compound; symmetry; system; functional; remark; result; experimental value
Mg4O3S; I-42m; at 12 GPa; vdW-DF-cx; -; mean atomic volume 11.9 A^3/atom; -
B19 PtNb; -; -; PBEsol+SOC; -; "mean density of states in a window of roughly ±0.2 eV centred on E_F 0.862 states/eV per atom; average Fermi velocity 3.888 10⁵ m/s"; -
β-TeO3; -; -; HSEsol; -; calculated band-gap energy 2.86 eV; band gap = 3.25 eV (VF3-type rhombohedral (phase I, beta-TeO3), powder)
NiPt2CoSi2; R3m, no. 160; +0.75% (0001) biaxial strain; PBEsol; without LO-TO splitting; maximum zone-center phonon frequency (no LO-TO splitting) 384 cm⁻¹; -
Zn2AuMgSe4; I-42m, no. 121; -; BLYP; -; mean atomic volume 27.0 A^3/atom; -
BaSrLaTaO6; Cm; -; r2SCAN+D3(BJ); -; maximum zone-centre vibrational frequency of the computational cell 785.7 cm⁻¹; -
Mn5Pt; Cmmm; -; PBEsol+DMFT; -; "largest local d moment surviving at long times in the paramagnet 1.812 Bohr magnetons; instantaneous d-shell moment (maximum over sites) 2.651 Bohr magnetons; quasiparticle mass renormalization 3.295"; -
ordered Sc0.75Al0.25N; C2/m, no. 12; +0.75% (001) biaxial strain; B3LYP; -; calculated minimum direct band gap 2.815 eV; -
Sn2Ir2Zn; P-3m1, no. 164; -; MACE-MPA-0 (machine-learned potential); -; heat of formation -0.23 eV per atom; -
Sn2Pb5Si; R3m; -; LDA; -; mean atomic volume 36.1 A^3/atom; -
GaCa3O; Pm-3m, no. 221; biaxially strained by +1.6% in the (001) plane, cell otherwise fixed; r2SCAN; doubtful; softest optical mode frequency at q = 0 (negative if unstable) 97.99 cm⁻¹; -
AlB2N2P; I-4m2, no. 119; external pressure of 5 GPa; PET-OMat-S (machine-learned potential); -; mean atomic volume 9.2 A^3/atom; -
InGa2NSb2; Cm; -; PBEsol; -; heat of formation 0.04 eV per atom; -
Li6KAsO6; R-3m, no. 166; -; HSE06; -; calculated band-gap energy 4.84 eV; -
InNiIrSc; F-43m, no. 216; -; PBEsol; -; "mean density of states in a window of roughly ±0.2 eV centred on E_F 0.598 states/eV per atom; average Fermi velocity 4.712 10⁵ m/s; directionally averaged bare plasma frequency 5.232 eV; ⟨ρλ⟩ (orientational average) 9.972 10⁻¹⁶ Ω m²"; -
BaMg2SbBi; Cm, no. 8; -; B1WC; -; calculated band-gap energy 1.38 eV; -